Computed values

Within PBE+D3(BJ), hexagonal Cs₃Cl₂Br (#187) is found to have a lowest q = 0 optical phonon frequency ν_opt (minus sign if imaginary) of 34.85 cm⁻¹.
Within WC, C14 Laves phase TiFe₂ (#194) is found to have a N(E) within ~0.4 eV of E_F of 1.296 states/eV per atom, a DOS spin polarization near E_F of -10.22 % and a maximum local spin moment of 0.893 Bohr magnetons. Experiment gives it an ordered moment of 1.4 μB (for Fe, the largest, on the 6h site, at 4 K).
Within WC, half-Heusler TaFeSb (+1% biaxial strain in the (001) plane) is found to have a cell volume per atom of 17.3 Å³/atom.
tetragonal Sr₂Ca₂V₃O₁₀ (#139) was studied in r2SCAN, where its net magnetization equals 0.18 μB/atom.
A 2D slab of GaAlO₃ was studied in PBEsol, where its theoretical bandgap equals 1.52 eV.
Ge2Sc2Te5 (P-3m1) was studied in rev-vdW-DF2, where its lowest q = 0 optical phonon frequency ν_opt (minus sign if imaginary) equals -34.12 cm⁻¹.
Within PET-OMAD-S+D3(BJ) (machine-learned potential), cubic CaMg₇Ge₄ (#215) is found to have a formation energy of -0.33 eV atom⁻¹.
Within PBE, orthorhombic Fe₅Co₃ (#65) (+1.5% biaxial strain in the (001) plane, other dimensions held) is found to have a mean nearest-neighbour distance of 2.461 Å, a smallest first-neighbour distance of iron of 2.460 Å and a longest center-to-vertex distance in the Fe coordination polyhedron of 2.502 Å.
A 2D slab of CdSeMoO₆ (+3% biaxial strain in its plane) was studied in r2SCAN, where its mean nearest-neighbour distance equals 1.808 Å, its geometric thickness (center to center of the outermost atoms) equals 7.654 Å, its smallest first-neighbour distance of cadmium equals 2.245 Å and its longest center-to-vertex distance in the Cd coordination polyhedron equals 2.245 Å.
Within r2SCAN, Ga2TeSe (P3m1) is found to have a theoretical minimum direct energy gap of 0.903 eV. As measured, GaTe0.5Se0.5 (alloy, monoclinic, C2/m) has a band gap of 1.8 eV (nanostructure, photoluminescence).
Within mBJ, orthorhombic ordered Sn₁.₅Ge₀.₅SiN₄ (#44) is found to have an electron effective mass of 0.23 m0.
Within PBE, rhombohedral Ni₆Al₇In₂ (#146) is found to have a cell volume per atom of 14.8 Å³/atom.
Within PBE, a 2D slab of ZrNBr is found to have an ionization energy of 6.46 eV.
cubic SnHfO₃ was studied in PBE, where its electron effective mass equals 0.25 m0.
trigonal VSn₂S₆ (#164) (at 3 GPa) was studied in rev-vdW-DF2, where its cell volume per atom equals 19.7 Å³/atom.
Within PBEsol, tetragonal ordered AlAs₀.₅Sb₀.₅ (#115) is found to have an electron effective mass of 0.13 m0.
alumotantite (AlTaO₄) (-2% biaxial strain in the (100) plane) was studied in PBE, where its electron effective mass equals 0.92 m0.
Within PBE, orthorhombic CoNiF₄ (#65) (remark: doubtful: the run may have ended in a false, metastable or unconverged electronic or spin state; without LO-TO splitting) is found to have a highest phonon wavenumber at q = 0 (without LO–TO splitting) of 451 cm⁻¹.
Within PBEsol, a 2D slab of HfSnS₃Se (remark: doubtful) is found to have an E_vac − E_F of 6.31 eV.
trigonal In₂GaAl₃N₆ (#156) (at 5 GPa) was studied in PBEsol+D3(BJ), where its electron effective mass equals 0.18 m0.
trigonal Ga₃P₂Sb (#156) (on the lattice of In3P2Sb) was studied in LDA (remark: doubtful: the k-mesh, or the interpolation on it, may be too coarse), where its polycrystalline shear wave velocity equals 2.444 km/s and its θ_D^el equals 263.1 K.
4H-SiC (+4.5% biaxial strain in the (0001) plane) was studied in GFN1-xTB (tight binding), where its cell volume per atom equals 12.2 Å³/atom. Experimentally, unstrained SiC (R3m) has a volume of 10.35 Å³/atom (diffraction).
orthorhombic ZrPN₃ (#38) was studied in GW (G0W0@PBEsol), where its theoretical minimum direct energy gap equals 1.708 eV.
tetragonal ScSn₂NbO₆ (#123) was studied in HSE06, where its theoretical minimum direct energy gap equals 1.919 eV.
tetragonal La₂PbSnS₆ (#87) was studied in PBE, where its density equals 5.069 g/cc, its mean nearest-neighbour distance equals 2.630 Å, its unit cell dimension a equals 7.129 Å, its unit cell dimension c equals 10.26 Å and its mean distance between the S site and its first-shell neighbors equals 2.528 Å.
ScGaB2N4 (Amm2) was studied in HSE03 (remark: doubtful: the step to a band edge, which was taken from another method's bands, may not hold here), where its theoretical bandgap equals 2.98 eV.
Within PW91, orthorhombic WTi₂VO₈ (#47) (-1.5% uniaxial strain along [100]) is found to have a cell volume per atom of 10.7 Å³/atom.
Zn4PTe2Br (Pmm2) was studied in PBE, where its directional harmonic mean hole mass ⟨1/m_h*⟩⁻¹ equals 0.354 m0.
Within PBE+D3(BJ), InVS2Se2 (Cm) (+1.5% uniaxial strain along [001]) is found to have a cell volume per atom of 22.0 Å³/atom.
Within PET-OMAD-S (machine-learned potential), GaAl6BSb8 (P-42m) is found to have a second-order elastic constant C44 of 37.10 GPa, a ν_VRH of 0.274, a H_V (empirical estimate) of 4.398 GPa, a longitudinal wave velocity of the polycrystalline aggregate of 4.509 km/s, a polycrystalline shear wave velocity of 2.517 km/s and a θ_D^el of 276.5 K.
Within PBE, a 2D slab of Al₂BN₃ (-2% biaxial strain in its plane) is found to have a theoretical minimum direct energy gap of 3.335 eV.
SnCd3Br8 (P-6m2) was studied in LDA, where its formation energy equals -0.96 eV atom⁻¹.